{"formula": "NiRuMo", "case": "(010) film, thickness: approx. 8 Å, indexing: ordered cell, substitution: Co for outermost Ni", "xc": "HSE06", "DOS near EF (about ±0.2 eV) [states/eV per atom]": 0.513, "spin polarization around the Fermi energy [%]": -3.48, "largest on-site spin moment [Bohr magnetons]": 2.043}
{"formula": "AuSnSb2", "sg": "Cmmm", "xc": "HSE06", "remark": "doubtful: it includes the strain energy of another functional's geometry", "ΔHf [eV/atom]": 0.02}
{"formula": "TiRh2", "sg": "Pnma", "case": "(100) surface, 10.5 Å film", "xc": "PET-MAD-S 1.6 (machine-learned potential)", "surface formation energy [J/m²]": 2.64}
{"formula": "PtSn2NbSe8", "sg": "P2/m", "xc": "HSE06+D3(BJ)", "DOS near EF (about ±0.4 eV) [states/eV per atom]": 0.182}
{"formula": "SnSb11", "sg": "P3m1", "case": "bismuth dopant on a tin site (Bi_Sn), substituted fraction x = 1/4", "xc": "LDA", "remark": "doubtful: it includes the strain energy of another functional's geometry", "substitution energy [eV]": -0.04}
{"formula": "AlCo3Nb2", "sg": "P6_3/mmc", "xc": "PBEsol", "softest optical mode frequency at q = 0 (negative if unstable) [cm⁻¹]": 48.87}
{"formula": "PtTeSe4", "sg": "P-1", "xc": "rVV10", "DOS near EF (about ±0.4 eV) [states/eV per atom]": 0.405, "Hill shear modulus [GPa]": 15.89, "Young's modulus E in the Hill approximation [GPa]": 42.11, "isotropic Poisson ratio (VRH)": 0.326}
{"formula": "ordered Mg0.5Cd0.5Se0.5Te0.5", "sg": "Cc", "case": "(010) face, film 17.6 angstroms in thickness", "xc": "LDA", "computed smallest direct gap [eV]": 1.537}
{"formula": "niobium diselenide (NbSe2)", "sg": "P6_3/mmc", "case": "silicon dopant on a selenium site (Si_Se) (site 2 of 2), substituted fraction x = 1/32", "xc": "r²SCAN+D3(BJ)", "lattice parameter a [Å]": 3.493, "lattice parameter c [Å]": 24.88, "mean dopant–neighbour distance over the 3 closest atoms [Å]": 2.498, "change in cell volume per atom [%]": 0.856}
{"formula": "strontium dialuminate (SrAl4O7)", "sg": "C2/c", "case": "arsenic dopant on an oxygen site (As_O) (site 1 of 4), substituted fraction x = 1/28", "xc": "HSE06", "substitution energy [eV]": 7.64}
{"formula": "TiScN", "sg": "Pnma", "xc": "optB86b-vdW", "DOS near EF (about ±0.4 eV) [states/eV per atom]": 0.816}
{"formula": "Ru2CoNiGe4", "sg": "Cm", "case": "(010) surface, 5.6 Å film", "xc": "HSE06", "DOS near EF (about ±0.2 eV) [states/eV per atom]": 0.284}
{"formula": "In3NP2", "sg": "P3m1", "case": "neutral N vacancy, under +0.8% of biaxial strain in the (0001) plane ({111} on the underlying cubic axes), 24-atom cell", "xc": "LDA", "computed energy separation between the highest filled and lowest empty states [eV]": 0.000}
{"formula": "ordered In0.25Al0.75P0.75As0.25", "sg": "P1", "xc": "DD-r²SCANH", "computed largest gap near EF [eV]": 2.408, "computed energy separation between the highest filled and lowest empty states [eV]": 2.408}
{"formula": "ordered SrPd2P0.5As1.5", "sg": "P-4m2", "case": "germanium dopant on an arsenic site (Ge_As) (5-fold site), substituted fraction x = 1/12", "xc": "r2SCAN", "lattice parameter a [Å]": 4.428, "lattice parameter c [Å]": 9.984, "mean dopant–neighbour distance over the 5 closest atoms [Å]": 2.521, "change in cell volume per atom [%]": 0.067}
{"formula": "ordered ZrSe0.75S0.25", "sg": "I4mm", "xc": "SOGGA", "computed Eg [eV]": 0.00}
{"formula": "SnCa2Te3", "sg": "Immm", "xc": "MACE-MPA-0 (machine-learned potential)", "Hill shear modulus [GPa]": 22.74, "Young's modulus E in the Hill approximation [GPa]": 56.71, "isotropic Poisson ratio (VRH)": 0.247, "longitudinal acoustic velocity (polycrystalline average) [km s⁻¹]": 3.733, "transverse elastic wave velocity in the polycrystal [km s⁻¹]": 2.165, "Debye temperature from elastic wave velocities [K]": 222.6}
{"formula": "FeNi2", "sg": "I4/mmm", "xc": "r²SCAN+rVV10", "net magnetic moment μ [Bohr magnetons per atom]": 1.38, "measured": "FeNi2 (alloy, Fm-3m): saturation moment per atom 1.444 μB (2 K, SQUID)"}
{"formula": "Ti3O4", "sg": "I4/mmm", "case": "S substituting for O (4-fold site), 1 in 20", "xc": "r2SCAN", "substitution energy [eV]": 4.22}
{"formula": "rhombohedral Sb", "sg": "R-3m", "case": "Pd substituting for Sb, 1 in 32", "xc": "HSE06", "DOS near EF (about ±0.4 eV) [states/eV per atom]": 0.251}
{"formula": "LuCuSi", "sg": "P63/mmc", "case": "(11-20) surface, 8.1 Å film", "xc": "HSE06", "WF [eV]": 3.80}
{"formula": "Bi2BaO6", "sg": "Fddd", "xc": "HSE06", "computed largest gap near EF [eV]": 2.492, "computed energy separation between the highest filled and lowest empty states [eV]": 2.492, "measured": "Bi2BaO6 (P-31m): optical gap 1.93 eV (diffuse reflectance)"}
{"formula": "Rb4KI5", "sg": "Immm", "case": "neutral H interstitial, 30-atom cell, from the pure elements", "xc": "rev-vdW-DF2", "remark": "doubtful: it includes the strain energy of another functional's geometry", "formation energy E_f [eV]": 2.12}
{"formula": "TaMo2Se4S2", "sg": "Cm", "xc": "OFR2", "remark": "doubtful: it includes the strain energy of another functional's geometry", "alloy formation enthalpy from the Cm parent compounds TaMo2Se6 and TaMo2S6 [meV per atom]": -2.491}
{"formula": "HgKSe", "sg": "C2/m", "case": "(001) face, film 21.7 angstroms in thickness", "xc": "rSCAN", "ionization potential (IP) [eV]": 3.47}
{"formula": "Ti4N2AsSb", "sg": "P-6m2", "xc": "mTASK", "DOS near EF (about ±0.4 eV) [states/eV per atom]": 0.444}
{"formula": "Ga3N2P", "sg": "P3m1", "case": "(11-20) face, film 6.8 angstroms in thickness", "xc": "HSE06", "computed Eg [eV]": 1.78}
{"formula": "VTiZr2N4", "sg": "R3m", "case": "(11-20) face, film 4.6 angstroms in thickness", "xc": "optPBE-vdW", "remark": "doubtful: it includes the strain energy of another functional's geometry", "surface formation energy [J/m²]": 2.62}
{"formula": "Al4Co4Ni4Cu3Ag", "sg": "Immm", "xc": "r2SCAN", "remark": "doubtful: it includes the strain energy of another functional's geometry", "alloy formation enthalpy from the Pmmm parent compounds AlCoNiCu and AlCoNiAg [meV per atom]": 5.818}
{"formula": "copper indium sulfide (CuInS2)", "sg": "R3m", "case": "(11-20) face, film 7.8 angstroms in thickness", "xc": "HSE06", "EA [eV]": 4.17, "measured": "CuInS2 (chalcopyrite, I-42d): electron affinity 4.04 eV"}
{"formula": "PtSn2S5Se", "sg": "Cm", "xc": "vdW-DF-C09", "electron band mass [m_0]": 0.74}
{"formula": "W2VSe6", "sg": "Cm", "xc": "vdW-DF-C09", "DOS near EF (about ±0.4 eV) [states/eV per atom]": 0.397}